DFT results

Task: estimate the DFT-LDA result for CsBr3 [R-3m].
Answer: mean atomic volume 33.1 Å3/atom

Q: What does PET-OMat-S (machine-learned potential) give for MgNiCuZn [F-43m]?
A: The mean atomic volume is 13.4 Å3/atom.

Task: estimate the r2SCAN meta-GGA result for Pb4S3Se [I4/mmm].
Answer: mean atomic volume 27.4 Å3/atom

Q: What does GFN1-xTB (tight binding) give for AlB3As4 [R3m] (at 20 GPa)?
A: The mean atomic volume is 13.2 Å3/atom.

In the lab, unstrained FeSi2 (P4/mmm) shows a volume of 12.47 Å³/atom (diffraction).
Task: estimate the r2SCAN meta-GGA result for FeSi2 [P4/mmm] (-0.8% biaxial strain in the (001) plane).
Answer: mean atomic volume 12.1 Å3/atom

Q: What does GGA-PBEsol give for SrZnCdF6 [P312]?
A: The mean atomic volume is 15.3 Å3/atom.

Task: estimate the HSE06 hybrid DFT result for B₂Al₄P₅As [P3m1].
Answer: mean atomic volume 17.9 Å3/atom

Q: What does r2SCAN meta-GGA give for K₃Sc₃TeSe₅ [Cm]?
A: The mean atomic volume is 27.2 Å3/atom.

Task: estimate the SevenNet-0 (machine-learned potential) result for AgSnGaF6 [P312].
Answer: mean atomic volume 15.9 Å3/atom

Q: What does SevenNet-0 (machine-learned potential) give for Co₂PtGa₃ [P4/mmm] (remark: doubtful: it relaxed to a cell whose proportions differ from the given one's by over 8%)?
A: The mean atomic volume is 13.1 Å3/atom.

Q: What does GGA-PBEsol give for ordered Ga₀.₂Al₀.₈N [Immm] (+1.5% strain applied along the [010] axis)?
A: The mean atomic volume is 8.6 Å3/atom.

Q: What does GGA-PBEsol give for beta-TiCu₃ (-1.5% strain applied along the [100] axis)?
A: The mean atomic volume is 12.3 Å3/atom.

Task: estimate the optB88-vdW result for double perovskite Sr2AlTaO6 [Fm-3m] (+2% biaxial strain in the (110) plane).
Answer: mean atomic volume 12.3 Å3/atom

Task: estimate the HSE12 result for V₃Ta₂WC₆ [P4mm].
Answer: mean atomic volume 9.8 Å3/atom

Task: estimate the LC-ωPBE result for Ba₂ZrPdO₆ [Fm-3m].
Answer: mean atomic volume 13.4 Å3/atom

Q: What does PET-OMAD-S (machine-learned potential) give for LiLuRuH₆ [F-43m]?
A: The mean atomic volume is 8.3 Å3/atom.